DFT results

* Sr3LaBi3 (space group P213, #198): r2SCAN+rVV10 calculated lowest direct bandgap 0.96 eV, calculated band gap with SOC 0.49 eV
* BaTiS3 (space group Pnma, #62): hybrid DFT (HSE06) calculated lowest direct bandgap 0.74 eV, calculated band gap with SOC 0.70 eV, calculated lowest direct bandgap including spin-orbit interaction 0.71 eV [experiment: BaTiS3 (hexagonal room-temperature phase, P63cm): band gap = 0.3 eV (300 K, scanning tunnelling spectroscopy); BaTiS3 (hexagonal, P63cm): band gap = 0.3 eV (approximate value)]
* RbNiAsCl6 (space group P312, #149): r2SCAN+U+rVV10 calculated lowest direct bandgap 2.94 eV
* Rb2TiBr6 (space group Fm-3m): hybrid DFT (HSE06) calculated lowest direct bandgap 2.63 eV, calculated band gap with SOC 2.52 eV
* Na2LiAsSe4 (space group I-4, #82): hybrid DFT (HSE06) calculated lowest direct bandgap 1.80 eV, calculated band gap with SOC 1.76 eV
* C4H8CaO10P2 (space group P2/c, #13): hybrid DFT (HSE06) calculated lowest direct bandgap 6.98 eV, calculated band gap with SOC 6.96 eV
* Cu3Ti3NbO12 (space group R-3, #148): hybrid DFT (HSE06) calculated lowest direct bandgap 1.23 eV
* Li4GaOsO6 (space group C2, #5): hybrid DFT (HSE06) calculated lowest direct bandgap 2.84 eV
* KZrSnF7 (space group Pmna, #53): hybrid DFT (HSE06) calculated lowest direct bandgap 5.43 eV, calculated band gap with SOC 5.22 eV, calculated lowest direct bandgap including spin-orbit interaction 5.42 eV
* Mg3Ga2Se6 (space group R3, #146): r2SCAN+rVV10 calculated lowest direct bandgap 1.85 eV
* CsSrPS4 (space group P21/m, #11): hybrid DFT (HSE06) calculated lowest direct bandgap 3.63 eV, calculated band gap with SOC 3.61 eV
* AgNi2GaF8 (space group Cmmm, #65): hybrid DFT (HSE06) calculated lowest direct bandgap 3.71 eV